Simulation summary

1. zinc-blende beryllium selenide [F-43m], (110) in-plane biaxial strain of -0.8%: LDA volume per atom 16.3 A^3/atom
2. orthorhombic Al2Ga2PAsSb2 [Amm2]: PBEsol volume per atom 25.0 A^3/atom
3. hexagonal CsLaO2 [P6_3/mmc]: MACE-MPA-0 (machine-learned potential) volume per atom 21.7 A^3/atom
4. MgZn2Cd3Se3Te3 [Cm]: r2SCAN volume per atom 29.4 A^3/atom
5. trigonal barium disilicide: r2SCAN+SOC volume per atom 25.6 A^3/atom [observed: volume = 25.20 Å³/atom (diffraction)]
6. tetragonal PbAl2S4 [I422]: SG4 volume per atom 22.2 A^3/atom
7. rhombohedral ScAlN2 [R3m], (0001) in-plane biaxial strain of +1%: LDA volume per atom 12.2 A^3/atom
8. HgZn4Te5 [I-4m2]: PET-OMat-S (machine-learned potential) volume per atom 30.9 A^3/atom